formula  space group  system  method  volume [Å³ per atom]  lab value
SnTiC₂ (tin titanium carbide)  R3̄m  -3.6% biaxial strain in the (0001) plane  PBEsol  11.0  -
Hf₂Ti₃VN₆ (hafnium titanium vanadium nitride)  Cm  +1.5% uniaxial strain along [001]  PBEsol  10.1  -
LaAlGe (lanthanum aluminum germanide)  I4₁md  -  LDA  22.3  volume = 23.23 Å³/atom (diffraction)
KCuO (potassium copper oxide)  P6₃/mmc  -  SevenNet-0 (machine-learned potential)  16.7  KCuO (I-4m2): volume = 19.82 Å³/atom (diffraction)
AlZn intermetallic  P6̄m2  -  PBE+D3  15.3  -
Sr₃CdFe₂O₆ (strontium cadmium iron oxide)  C2/m  -0.8% biaxial strain in the (100) plane  PW91  14.4  -
RuPtCo₄Si₆ (ruthenium platinum cobalt silicide)  I4̄2m  -  PET-OMat-S (machine-learned potential)  13.5  -
CoSn₂ (cobalt distannide)  I4/mcm  +1.5% biaxial strain in the (001) plane  PBEsol  18.1  unstrained CoSn2 (I4/mcm): volume = 18.42 Å³/atom (diffraction)
ordered Sn₀.₂₅Si₀.₂₅Ge₀.₅  Pm  -  PBE  25.7  -
AuNiSe₂ (gold nickel selenide)  Amm2  at 1.5 GPa  PBE  21.5  -
tetragonal germanium(IV) sulfide  I4̄2d  -  LDA  21.7  volume = 22.88 Å³/atom (diffraction)
Ag2HgSn  F-43m  -  PET-OMAD-S (machine-learned potential)  20.0  -